Simulation summary

* fct CoPt, +4.5% biaxial strain in the (001) plane: OFR2 net magnetization 1.2 μ_B/atom; vs expt.: unstrained CoPt (P4/mmm): net moment 1.2 μB/atom
* ScIn<sub>4</sub> in P2<sub>1</sub>/m, on the lattice of YIn4: r2SCAN theoretical band gap 0.0 eV
* InGaAs2 in P3m1: PBEsol (remark: without LO-TO splitting) highest phonon wavenumber at q = 0 (without LO–TO splitting) 244 cm-1
* GaFe in Pm-3m: PBEsol bulk modulus B<sub>0</sub> 199 GPa
* Hf<sub>2</sub>ZrVO<sub>8</sub> in Pmm2: MACE-MPA-0 (machine-learned potential) (remark: without LO-TO splitting) highest phonon wavenumber at q = 0 (without LO–TO splitting) 935 cm-1
* Hf<sub>2</sub>Pt<sub>2</sub>Co<sub>2</sub>ZnGa in P-4m2, at 6 GPa: r2SCAN (remark: doubtful: it relaxed to a cell whose proportions differ from the given one's by over 8%) electronic DOS in a window of about ±0.2 eV centered on the Fermi energy 0.227 states/eV per atom, spin polarization around the Fermi energy 97.04 %, maximum spin magnetic moment on a single atom 1.531 μB
* Ru5Co7 in P3m1: LDA electronic DOS in a window of about ±0.4 eV centered on the Fermi energy 1.232 states/eV per atom, spin polarization around the Fermi energy -12.71 %, maximum spin magnetic moment on a single atom 1.560 μB
* Co<sub>5</sub>CuAl<sub>4</sub> in P4/mmm, at 5 GPa: r²SCAN+rVV10 electronic DOS in a window of about ±0.2 eV centered on the Fermi energy 0.546 states/eV per atom, spin polarization around the Fermi energy -53.40 %, maximum spin magnetic moment on a single atom 0.958 μB
* W<sub>9</sub>Nb<sub>2</sub> in C2/m: r2SCAN average nearest-neighbor distance at the 8-coordinate W site 2.763 angstrom
* MgIn<sub>2</sub>SnO<sub>6</sub> in P-3m1: GW (G0W0 from HSE06) theoretical band gap 2.2 eV
* Fe<sub>2</sub>Ru<sub>9</sub>Cu in P4/mmm: PBEsol+SOC net magnetization 0.1 μ_B/atom
* LiH<sub>3</sub>N<sub>3</sub>C<sub>3</sub>Se<sub>3</sub>Cl in R3m, at 4 GPa: B3LYP theoretical lowest direct band-gap energy E<sub>dir</sub> 2.476 eV
* ScCoNiGe<sub>2</sub> in I-4m2: PBEsol formation enthalpy -0.6 eV atom⁻¹
* BaCa2Sn in Cmcm, +1.6% biaxial strain in the (001) plane, other dimensions held: AM05 theoretical band gap 0.0 eV
* Ba<sub>2</sub>MnMoO<sub>6</sub> in P4/mmm: HSE06 volume 13 Å^3/atom; vs expt.: Ba2MnMoO6 (Fm-3m): volume 13.69 Å³/atom (diffraction)
* MnAl<sub>2</sub> in P4/mmm, on the lattice of MnGa2: PBEsol theoretical band gap 0.0 eV